DFT results

Ti6PdIn [Pm-3] by GGA-PBEsol => G_VRH 52.19 GPa, Hill-averaged Young's modulus 138.3 GPa, second-order elastic constant C11 224.1 GPa, second-order elastic constant C12 86.21 GPa, second-order elastic constant C44 43.27 GPa, ν_VRH 0.326
Mn3Fe2 [P4/mmm] by PET-OMat-S (machine-learned potential) => G_VRH 71.60 GPa, Hill-averaged Young's modulus 190.9 GPa, second-order elastic constant C11 239.3 GPa, second-order elastic constant C12 168.4 GPa, second-order elastic constant C13 169.1 GPa, second-order elastic constant C33 222.6 GPa
CuAg2VTe4 [P-42m] by GGA-PBEsol => G_VRH 11.72 GPa, Hill-averaged Young's modulus 30.46 GPa, highest Γ-point phonon frequency of the simulation cell 271.1 cm⁻¹, ν_VRH 0.299, polycrystalline longitudinal sound velocity 2.582 km s⁻¹, S-wave velocity of the polycrystalline material 1.382 km s⁻¹
CsPS2 [R-3m] by MACE-MPA-0 (machine-learned potential) => G_VRH 25.89 GPa, Hill-averaged Young's modulus 63.01 GPa, second-order elastic constant C11 78.82 GPa, second-order elastic constant C12 18.67 GPa, second-order elastic constant C13 16.20 GPa, second-order elastic constant C33 74.15 GPa
Y2SbAs [P4/mmm] by r²SCAN => G_VRH 47.14 GPa, Hill-averaged Young's modulus 115.8 GPa, highest Γ-point phonon frequency of the simulation cell 200.3 cm⁻¹, ΔH_mix relative to YSb (Fm-3m) and YAs (Fm-3m) 60.55 meV per atom, ν_VRH 0.228, polycrystalline longitudinal sound velocity 4.854 km s⁻¹
Ga2TaNbO8 [P2] by SevenNet-0+D3(BJ) (machine-learned potential) => G_VRH 73.57 GPa, Hill-averaged Young's modulus 195.4 GPa, ν_VRH 0.328, polycrystalline longitudinal sound velocity 6.441 km s⁻¹, S-wave velocity of the polycrystalline material 3.257 km s⁻¹, Θ_D (elastic) 491.8 K
MgCu2Zn2O5 [R3m] by SevenNet-l3i5 (machine-learned potential) => G_VRH 22.86 GPa, Hill-averaged Young's modulus 64.36 GPa, second-order elastic constant C11 172.3 GPa, second-order elastic constant C12 108.7 GPa, second-order elastic constant C13 84.65 GPa, second-order elastic constant C33 152.1 GPa
CaBi2ZrO6 [R-3] by r²SCAN => G_VRH 49.68 GPa, Hill-averaged Young's modulus 124.3 GPa, second-order elastic constant C11 166.2 GPa, second-order elastic constant C12 72.40 GPa, second-order elastic constant C13 36.78 GPa
TaNbWMo [I4/mmm] by MACE-MPA-0 (machine-learned potential) => G_VRH 82.48 GPa, Hill-averaged Young's modulus 224.9 GPa, highest Γ-point phonon frequency of the simulation cell 232.9 cm⁻¹, ΔH_mix relative to Ta2WMo (P4/mmm) and Nb2WMo (P4/mmm) 3.912 meV per atom, ν_VRH 0.363, polycrystalline longitudinal sound velocity 5.329 km s⁻¹; vs experiment: TaNbWMo (alloy, Im-3m): Young's modulus = 220 GPa (296 K, static compression test)
LaNi4Ag [F-43m] by GGA-PBEsol => G_VRH 52.74 GPa, Hill-averaged Young's modulus 140.7 GPa, second-order elastic constant C11 199.4 GPa, second-order elastic constant C12 112.2 GPa, second-order elastic constant C44 59.87 GPa, ν_VRH 0.334
AgPt5 [C2/m] by PET-OMat-S (machine-learned potential) => G_VRH 53.01 GPa, Hill-averaged Young's modulus 146.6 GPa, ν_VRH 0.383, polycrystalline longitudinal sound velocity 3.846 km s⁻¹, S-wave velocity of the polycrystalline material 1.675 km s⁻¹, Θ_D (elastic) 224.1 K
GeSi4C4Sn [I-4] by PET-OMAD-S (machine-learned potential) => G_VRH 116.6 GPa, Hill-averaged Young's modulus 281.0 GPa, second-order elastic constant C11 287.7 GPa, second-order elastic constant C12 81.53 GPa, second-order elastic constant C13 105.0 GPa, second-order elastic constant C33 267.9 GPa
Ca3SiF2 [Cmcm] by PET-MAD-S 1.6 (machine-learned potential) => G_VRH 24.46 GPa, Hill-averaged Young's modulus 62.39 GPa, ν_VRH 0.275, polycrystalline longitudinal sound velocity 5.750 km s⁻¹, S-wave velocity of the polycrystalline material 3.201 km s⁻¹, Θ_D (elastic) 381.1 K
Na2BiInS4 [P2/m] by SevenNet-0 (machine-learned potential) => G_VRH 20.23 GPa, Hill-averaged Young's modulus 52.53 GPa, ν_VRH 0.298, polycrystalline longitudinal sound velocity 3.965 km s⁻¹, S-wave velocity of the polycrystalline material 2.127 km s⁻¹, Θ_D (elastic) 248.2 K
Zn2Hg2SSeTe2 [Fmm2] by LDA => G_VRH 19.99 GPa, Hill-averaged Young's modulus 53.82 GPa, highest Γ-point phonon frequency of the simulation cell 276.3 cm⁻¹, ΔH_mix relative to Hg4SSeTe2 (I-42m) and Zn4SSeTe2 (I-42m) 12.72 meV per atom, ν_VRH 0.346, polycrystalline longitudinal sound velocity 3.484 km s⁻¹
CsRb3AuICl2 [Pm] by MACE-MPA-0+D3(BJ) (machine-learned potential) => G_VRH 6.12 GPa, Hill-averaged Young's modulus 16.09 GPa, ν_VRH 0.314, polycrystalline longitudinal sound velocity 2.389 km s⁻¹, S-wave velocity of the polycrystalline material 1.243 km s⁻¹, Θ_D (elastic) 120.0 K
GeSi11 [Pmm2] by PET-OMAD-S (machine-learned potential) => G_VRH 49.52 GPa, Hill-averaged Young's modulus 124.6 GPa, ν_VRH 0.258, Vickers hardness H_V from an empirical formula 7.478 GPa, polycrystalline longitudinal sound velocity 7.630 km s⁻¹, S-wave velocity of the polycrystalline material 4.356 km s⁻¹
TiSn2SSe5 [P3m1] by rVV10 => G_VRH 18.46 GPa, Hill-averaged Young's modulus 47.20 GPa, second-order elastic constant C11 100.8 GPa, second-order elastic constant C12 28.52 GPa, second-order elastic constant C13 17.64 GPa, second-order elastic constant C33 35.49 GPa
CsK4CuO2S [P4/mmm] by MACE-MPA-0 (machine-learned potential) => G_VRH 7.29 GPa, Hill-averaged Young's modulus 19.58 GPa, second-order elastic constant C11 37.78 GPa, second-order elastic constant C12 7.93 GPa, second-order elastic constant C13 10.39 GPa, second-order elastic constant C33 58.78 GPa
NbRu2 [Fd-3m] by MACE-MPA-0 (machine-learned potential) => G_VRH 44.48 GPa, Hill-averaged Young's modulus 124.9 GPa, second-order elastic constant C11 256.5 GPa, second-order elastic constant C12 196.0 GPa, second-order elastic constant C44 57.58 GPa, ν_VRH 0.404
Hf4SiP [I422] by SevenNet-0 (machine-learned potential) => G_VRH 67.91 GPa, Hill-averaged Young's modulus 179.5 GPa, second-order elastic constant C11 249.5 GPa, second-order elastic constant C12 105.3 GPa, second-order elastic constant C13 138.8 GPa, second-order elastic constant C33 244.0 GPa
LuY2Cu [P4/mmm] by SevenNet-0 (machine-learned potential) => G_VRH 12.87 GPa, Hill-averaged Young's modulus 35.81 GPa, second-order elastic constant C11 78.72 GPa, second-order elastic constant C12 49.46 GPa, second-order elastic constant C13 43.87 GPa, second-order elastic constant C33 68.15 GPa
Lu2AsTe [R-3m] by PET-MAD-S 1.6 (machine-learned potential) => G_VRH 46.03 GPa, Hill-averaged Young's modulus 115.3 GPa, second-order elastic constant C11 136.3 GPa, second-order elastic constant C12 37.53 GPa, second-order elastic constant C13 58.20 GPa, second-order elastic constant C33 119.8 GPa
BeGaAlSe4 [I-4] by PET-OMAD-S (machine-learned potential) => G_VRH 30.06 GPa, Hill-averaged Young's modulus 74.64 GPa, second-order elastic constant C11 72.68 GPa, second-order elastic constant C12 33.09 GPa, second-order elastic constant C13 36.77 GPa, second-order elastic constant C33 75.13 GPa
NaAuCdS2 [P3m1] by PET-OMat-S (machine-learned potential) (remark: doubtful: the cell is unstable against strain in DFT) => G_VRH 9.28 GPa, Hill-averaged Young's modulus 26.02 GPa, second-order elastic constant C11 84.82 GPa, second-order elastic constant C12 68.99 GPa, second-order elastic constant C13 19.23 GPa, second-order elastic constant C33 50.98 GPa
Sr3Fe2O5 [Immm] by SevenNet-l3i5 (machine-learned potential) => G_VRH 46.27 GPa, Hill-averaged Young's modulus 118.0 GPa, ν_VRH 0.276, polycrystalline longitudinal sound velocity 5.457 km s⁻¹, S-wave velocity of the polycrystalline material 3.038 km s⁻¹, Θ_D (elastic) 407.9 K
PdNiCuGa [I-4m2] by MACE-MPA-0 (machine-learned potential) => G_VRH 48.96 GPa, Hill-averaged Young's modulus 132.9 GPa, second-order elastic constant C11 197.3 GPa, second-order elastic constant C12 119.4 GPa, second-order elastic constant C13 145.5 GPa, second-order elastic constant C33 188.5 GPa
Hg8S7Se [P3m1] by PET-MAD-S 1.6 (machine-learned potential) => G_VRH 12.50 GPa, Hill-averaged Young's modulus 34.76 GPa, second-order elastic constant C11 70.60 GPa, second-order elastic constant C12 47.33 GPa, second-order elastic constant C13 39.09 GPa, second-order elastic constant C33 82.53 GPa
Ti3InGa2 [P4/mmm] by PET-OMAD-S (machine-learned potential) => G_VRH 55.24 GPa, Hill-averaged Young's modulus 142.4 GPa, second-order elastic constant C11 180.2 GPa, second-order elastic constant C12 65.91 GPa, second-order elastic constant C13 89.85 GPa, second-order elastic constant C33 158.7 GPa
Rb3BiF6 [R3] by SevenNet-l3i5 (machine-learned potential) => G_VRH 10.26 GPa, Hill-averaged Young's modulus 27.05 GPa, second-order elastic constant C11 45.53 GPa, second-order elastic constant C12 23.91 GPa, second-order elastic constant C13 17.37 GPa, second-order elastic constant C33 26.50 GPa
Sc2SiTe [R3m] by PET-MAD-S 1.6 (machine-learned potential) => G_VRH 37.71 GPa, Hill-averaged Young's modulus 94.01 GPa, second-order elastic constant C11 99.53 GPa, second-order elastic constant C12 31.23 GPa, second-order elastic constant C13 46.06 GPa, second-order elastic constant C33 115.8 GPa
Ti2CuB2 [Cmmm] by PET-OMAD-S (machine-learned potential) => G_VRH 122.7 GPa, Hill-averaged Young's modulus 298.9 GPa, ν_VRH 0.218, polycrystalline longitudinal sound velocity 7.742 km s⁻¹, S-wave velocity of the polycrystalline material 4.649 km s⁻¹, Θ_D (elastic) 697.3 K